| Formula | Symmetry | System | Functional | Remark | Maximum zone-center phonon frequency (no LO-TO splitting) [cm-1] | measured |
|---|---|---|---|---|---|---|
| InAlSb2 | P3m1 | +1.8% shear strain between [11-20] and [0001] | PET-OMat-S (machine-learned potential) | without LO-TO splitting | 290 | - |
| GePb<sub>5</sub>Sn<sub>2</sub> | P3m1 | - | SevenNet-l3i5 (machine-learned potential) | doubtful: it relaxed to a cell whose proportions differ from the given one's by over 8%; without LO-TO splitting | 162 | - |
| stishovite (SiO2) | P42/mnm | at 6 GPa | PBE | without LO-TO splitting | 932 | SiO2 (rutile (stishovite), P42/mnm) at ambient pressure: highest zone-centre phonon = 967 cm⁻¹ (Raman scattering) |
| AlInPSb | Pmm2 | -2% [001] uniaxial strain | LDA | without LO-TO splitting | 375 | - |
| CGe<sub>2</sub>Si<sub>2</sub>Ta | P3m1 | - | PET-OMAD-S (machine-learned potential) | without LO-TO splitting | 985 | - |
| cubic SrSnO3 | Pm-3m | - | rigid-ion Morse (force field) | without LO-TO splitting | 722 | - |
| Mg4TiSiO8 | F-43m | - | PBEsol | without LO-TO splitting | 802 | - |
| zinc-blende AlAs | F-43m | (001) biaxial strain, ε<sub>∥</sub> = -3%, ε<sub>⊥</sub> = 0 | PBE+D3 | without LO-TO splitting | 386 | unstrained AlAs (zinc blende, F-43m): highest zone-centre phonon = 363 cm⁻¹ (Raman) |
| rock-salt ClK | Fm-3m | - | PW91 | without LO-TO splitting | 129 | highest zone-centre phonon = 145.4 cm⁻¹ |
| Mg2GaVP4 | I-4 | -1% biaxial strain in the (100) plane | PET-OMAD-S (machine-learned potential) | without LO-TO splitting | 424 | - |
| AlN<sub>4</sub>Sc<sub>3</sub> | P4/mmm | +2.4% [110] uniaxial strain | PET-OMAD-S+D3(BJ) (machine-learned potential) | without LO-TO splitting | 782 | - |
| AsAu<sub>3</sub>S<sub>3</sub> | R3c | keeping the Ag<sub>3</sub>AsS<sub>3</sub> lattice | PBEsol | without LO-TO splitting | 365 | - |